Computed values

At the r2SCAN meta-GGA level, monoclinic LuInGaAlO₆ (Cm, no. 8) shows a computed E_g of 2.79 eV.

At the r2SCAN meta-GGA level, tetragonal Ni₂Al₅ (I4/mmm, no. 139) (remark: doubtful: it includes the strain energy of another functional's geometry) shows a heat of formation of -0.39 eV per atom.

According to DFT (PBE), the (112̄0) face of ferroelectric lithium metaniobate (5.2-Å-thick slab) has a computed E_g of 3.34 eV. As measured, bulk LiNbO3 (R3c) has an optical gap of 3.85 eV (optical absorption).

According to DFT (PBEsol), neutral Al on the Co site in tetragonal Rh₂CoNiAl₄ (P4/mmm, no. 123) (simulation box of 32 atoms) has a DOS near E_F (about ±0.4 eV) of 0.452 states/eV per atom, a spin polarisation in the vicinity of the Fermi level of 2.63 % and a maximum local spin moment of 0.328 Bohr magnetons.

At the r2SCAN meta-GGA level, ZrTaMoWSi8 (P2) shows a DOS near E_F (about ±0.4 eV) of 0.300 states/eV per atom and a ΔH_mix relative to ZrTaW₂Si₈ (C222) and ZrTaMo₂Si₈ (C222) of -0.362 meV per atom.

According to DFT-LDA, Al2GaNb3N8 (Pm) has a ρ_calc of 4.431 g/cc, an average nearest-neighbor distance of 1.864 Å, a unit cell dimension a of 8.242 Å, a lattice parameter b of 3.255 Å, a lattice parameter c of 8.262 Å and a conventional-cell β of 119.6 deg.

At the DFT-LDA level, the (101̄0) face of rhombohedral Hf₂CN (R3̄m, no. 166) (5.5-Å-thick slab) shows a DOS near E_F (about ±0.2 eV) of 0.532 states/eV per atom.

According to rVV10, the (110) face of bcc elemental tantalum (18.5-Å-thick slab) has a DOS near E_F (about ±0.2 eV) of 1.261 states/eV per atom.